First-principles data

Calculations on BaHgSe2 in Pmc21 with r²SCAN+rVV10 yield a cohesive energy per atom of 3.46 eV/atom. With r²SCAN+D4, we obtain for Al2W3O12 (aluminum tungstate) in Pbcn (remark: without LO-TO splitting) a maximum zone-center phonon frequency (no LO-TO splitting) of 1062 cm⁻¹. In the lab, Cs2NaFeCl6 (Fm-3m) shows a volume of 27.64 Å³/atom (300 K, diffraction). Calculations on double perovskite cesium sodium iron chloride in Fm-3m with AM05 yield a V/N of 28 Å3/atom. As measured, YOs2 (P63/mmc) has a formation enthalpy of -74.4 kJ/mol (powder, direct synthesis calorimetry at 1473 K). Calculations on C14 YOs2 with revPBE+D3 yield a heat of formation of -0.3 eV/atom. In the lab, CsAu (Pm-3m) shows an optical gap of 2.6 eV (CsCl type, 298 K). With LAK, we obtain for CsCl-type cesium auride in Pm-3m (on the r2SCAN structure) a theoretical band gap of 1.5 eV. Calculations on rock-salt europium(II) sulfide with DFT (PBEsol) yield a site-resolved spin magnetic moment of Eu of 6.64 Bohr magnetons. Experiment gives TaCl5 (C2/m) a volume of 26.38 Å³/atom (193 K, diffraction). Calculations on TaCl5 (tantalum pentachloride) in C2/m with r²SCAN0 yield a V/N of 29 Å3/atom. With PBE+D3, we obtain for monazite lanthanum phosphate an elastic stiffness coefficient c33 of 174 GPa, an elastic stiffness coefficient c44 of 45.2 GPa and an elastic stiffness coefficient c66 of 44.7 GPa. As measured, HfRh (phase not stated) has a Debye temperature of 270 K (calorimetric, annealed 3 h at 1600 C). With vdW-DF2, we obtain for CsCl-type HfRh a longitudinal sound velocity of 3.88 km s⁻¹, a transverse sound velocity of 1.40 km s⁻¹ and a Debye temperature T_D of 174 K. With PBE0, we obtain for cubic cesium silver antimony chloride a heat of formation of -1.4 eV/atom. In the lab, Nb3Pb (Pm-3n) shows a = 5.333 Å (diffraction). With r²SCAN0, we obtain for A15 Nb3Pb a lattice parameter a of 5.322 Å. Experiment gives Zr5Si3 (P63/mcm) a volume of 18.71 Å³/atom (diffraction). Calculations on Mn5Si3-type Zr5Si3 with r²SCAN+rVV10 yield a V/N of 19 Å3/atom. With HSE06+D3, we obtain for LuAu2 in I4/mmm a heat of formation of -0.9 eV/atom. Calculations on GdRh2Si2 in I4/mmm with rVV10 (remark: in its own antiferromagnetic order) yield a magnetic moment per atom of 0.0 μB/atom. Experiment gives CsIO3 (R3m) a volume of 20.37 Å³/atom (296 K, diffraction). With DFT (PBEsol), we obtain for CsIO3 (cesium iodate) in R3m a V/N of 20 Å3/atom. Calculations on A15 V3Sn with DFT (PBEsol) yield a magnetic moment per atom of 0.0 μB/atom.